Computed values

| compound | space group | system | experiment | method | remark | result |
|---|---|---|---|---|---|---|
| TiAl₃N₄ | I4/mmm | neutral Al monovacancy (site 1 of 2), periodic cell with 40 atoms | - | HISS | - | DOS within ~0.4 eV of EF 0.148 states/eV per atom |
| Y3PdZn3Si2 | P-62m | (10-10) surface, 17.6 Å film | - | LDA | doubtful: it includes the strain energy of another functional's geometry | specific surface energy 1.63 J m-2 |
| La2Rh2Au | P2/m | - | - | LDA (VWN) | - | DOS within ~0.4 eV of EF 0.623 states/eV per atom |
| TaMo₃S₄Se₄ | - | N atom occupying a S lattice site (site 2 of 4) in a sheet, 1 out of 12 | - | HSE06 | - | energy of substitution 1.70 eV |
| SrRhAuGa₂ | P4/nmm | (110) surface, 8.7 Å thick | - | rev-vdW-DF2 | doubtful | DOS within ~0.2 eV of EF 0.452 states/eV per atom |
| CaCu2O3 | Pmmn | N substituting for O (4-fold site), 1 in 24 | - | r2SCAN+D3(BJ) | - | energy of substitution 4.06 eV |
| Sc₂RuNi | Fm3̄m | - | - | PET-OMat-S (machine-learned potential) | - | ΔHf -0.55 eV atom⁻¹ |
| CsGaH₄ | Pnma | - | - | r2SCAN+rVV10+SOC | doubtful: it includes the strain energy of another functional's geometry | ΔHf -0.28 eV atom⁻¹ |
| ordered Hf₀.₅Ti₀.₅Ni | P2₁/m | - | - | HSE06 | doubtful: it includes the strain energy of another functional's geometry | ΔHf -0.43 eV atom⁻¹ |
| SnPbO3 | R-3 | - | - | rVV10 | doubtful: it relaxed to a cell whose proportions differ from the given one's by over 8% | G_Hill 28.20 GPa; E_VRH 72.83 GPa; elastic modulus C11 160.7 GPa; elastic modulus C12 75.84 GPa; elastic modulus C13 43.10 GPa; elastic modulus C33 40.28 GPa |
| ordered Zr₀.₅Ti₀.₅O₂ | C2/m | - | Zr0.5Ti0.5O2 (alloy, Pbcn): band gap = 3.65 eV (diffuse reflectance at room temperature) | HSE06 | - | theoretical VBM–CBM gap 4.22 eV |
| Ba₂PdAg₃Sb₄ | P4̄m2 | neutral native Ag interstitial, periodic cell with 30 atoms | - | r2SCAN+SOC | doubtful | DOS within ~0.4 eV of EF 0.350 states/eV per atom |
| Ni₂CuSn | P4/mmm | - | - | WC | - | DOS within ~0.4 eV of EF 0.522 states/eV per atom |
| ThIrBi | - | (110)-oriented film, thickness of about 7 Å, with substitution of the outermost Th by Sc | - | HSEsol | doubtful: this k-mesh is coarse for a metal | work function φ 4.00 eV |
| Ca2RuZn3 | R-3m | - | - | r2SCAN+D3(BJ)-ATM | - | DOS within ~0.4 eV of EF 0.469 states/eV per atom |
| Pt2Si | I4/mmm | Cd substituting for Si, 1 in 8 | - | r2SCAN+rVV10 | doubtful: the cell's symmetry or starting geometry may have kept it from a lower structure | energy of substitution 2.34 eV |
| MgSnP₂O₈ | C2/m | - | - | r²SCAN | - | mh* (harmonic average over directions) 2.036 mₑ; median photon energy of the optical transitions 12.66 eV |
| CdZn₂O₃ | I4̄m2 | - | - | r²SCAN | - | theoretical widest gap in the density of states around EF 0.555 eV; theoretical energy separation between the highest filled and lowest empty states 0.555 eV |
| MgCdZn₄P₄ | C2/m | - | - | PBEsol | - | ΔHf -0.23 eV atom⁻¹ |
| Sc₅CuZn₄ | P4/mmm | (101) surface, 9.6 Å thick | - | HSE06 | doubtful: it includes the strain energy of another functional's geometry | specific surface energy 1.62 J m-2 |
| Ba2ZrTaO6 | Fm-3m | - | - | r²SCAN | - | bulk elastic modulus 177 GPa |
| SnZnSeTe | - | free-standing 2D crystal | - | HISS | doubtful | IP 6.64 eV |
| LaRuSi₂ | P2₁/m | Au atom occupying a Ru lattice site, 1 out of 8 | - | PBEsol | - | energy of substitution 0.85 eV |
| Cs₂AlH₃F₂ | Amm2 | - | - | LDA | - | theoretical VBM–CBM gap 2.65 eV |